formula & space group & system & functional & remark & result & expt. \\
\hline
KLaTi2O6 & Amm2 & - & PBEsol+U & - & calculated lowest direct bandgap 2.829 eV & - \\
BiSbTe3 & R3m & -1.5% biaxial strain in the (0001) plane & PBE+D3(BJ) & - & E$_{strained}$ − E$_{unstrained}$ 3.165 meV/atom; average in-plane normal stress (+ tensile, − compressive) -1.052 GPa & - \\
trigonal Bi$_3$AlIn$_2$ & P3m1, trigonal & - & DFT-PBEsol & doubtful & mean density of states in a window of roughly ±0.2 eV centred on E$_F$ 0.063 states/eV per atom & - \\
NbWReS6 & - & sheet, +1% uniaxial strain in its plane, at right angles to a shortest lattice vector, other dimensions held & DFT-PBE & - & E$_{vac}$ − E$_{VBM}$ 5.71 eV & - \\
ferruccite (NaBF$_4$) & Cmcm, orthorhombic & - & PBE0@PBE & - & calculated lowest direct bandgap 11.01 eV & - \\
monoclinic In$_2$GeSiO$_7$ & Cm, monoclinic & - & DFT-PBE & - & calculated lowest direct bandgap 2.256 eV & - \\
alpha-cristobalite SiO$_2$ & - & +2% uniaxial strain along [110] & BKS (force field) & - & volume per atom 13.4 Å³ per atom & unstrained SiO2 (P41212): volume = 14.11 Å³/atom (10 K, diffraction) \\
AuAl & Pnma & - & PET-MAD-S 1.6 (machine-learned potential) & - & volume per atom 17.4 Å³ per atom & - \\
Fe6VSi4 & R-3m & - & DFT-PBE & - & formation energy from the elements -0.36 eV per atom & - \\
rocksalt YS & - & - & DFT-r2SCAN & - & volume per atom 21.1 Å³ per atom & volume = 20.65 Å³/atom (diffraction) \\
L10 AuCu & P4/mmm & +0.5% biaxial strain in the (001) plane & DFT-r2SCAN & without LO-TO splitting & highest optical phonon frequency at Γ 190 cm-1 & - \\
orthorhombic ordered Mg$_{0.25}$Zn$_{0.25}$Cd$_{0.5}$O & Cmc2$_1$, orthorhombic & -2.4% biaxial strain in the (010) plane & DFT-r2SCAN & - & calculated lowest direct bandgap 1.003 eV & - \\